MS2 predicts that a neutral Re vacancy (V_Re) in cubic ReO3 (32-atom supercell) has an electronic density of states near the Fermi level (within about 0.4 eV) of 0.386 states/eV per atom.
HSE06@PBE gives the (110) face of Ga2AlSb3 in C222_1, No. 20 (t_film = 17.4 Å) a computed bandgap of 0.91 eV.
DFT-PBE gives TaNb2N3 in P-62m, No. 189 an electronic density of states near the Fermi level (within about 0.4 eV) of 0.105 states/eV per atom.
DFT-PBEsol gives CsI3 in Pnma, No. 62 an atomic volume of 46.5 Å³ per atom. In experiments on it, the volume is 47.45 Å³/atom (diffraction).